Calculated properties

## Ag$_3$Sb in No. 139
PBEsol results
V/N: 19.4 Å^3/atom
measured: Ag3Sb (Pmm2): volume 18.69 Å³/atom (diffraction)

## BaPtO3 in #186
r2SCAN results
ΔE$_f$: -1.72 eV atom⁻¹

## SbO$_2$F in No. 58
r²SCAN+rVV10 results
ΔE$_f$: -1.76 eV atom⁻¹

## ScV$_2$B$_6$ in No. 166
r2SCAN results
total magnetic moment per atom: 0.00 μB/atom

## RuVO$_2$F$_6$ in No. 7
r²SCAN+U results
ρ$_{calc}$: 3.44 g/cm³
ΔE vs. competing phases: 29 meV atom⁻¹

## RbMgAs in No. 187
HSE06 results
calculated VBM–CBM gap: 1.20 eV

## FeNiAs in No. 129
PBE results
total magnetic moment per atom: 0.00 μB/atom

## Zr$_5$S$_9$F$_2$ in No. 12
r²SCAN+rVV10 results
ρ$_{calc}$: 3.47 g/cm³
cohesive energy: 5.76 eV atom⁻¹

## TmBiPo$_3$ in No. 160
optB86b-vdW results
remark: 4f moments left out
areal magnetization of an isolated monolayer: 0 μB per nm²

## K$_2$CuMnF$_6$ in No. 139
r²SCAN+U results
V/N: 13.9 Å^3/atom

## MgZnS$_2$ in No. 26
r2SCAN results
ΔE$_f$: -1.31 eV atom⁻¹

## KSbCl$_6$ in No. 148
PBE results
ρ$_{calc}$: 2.34 g/cm³
ΔE vs. competing phases: 20 meV atom⁻¹
cohesive energy: 2.59 eV atom⁻¹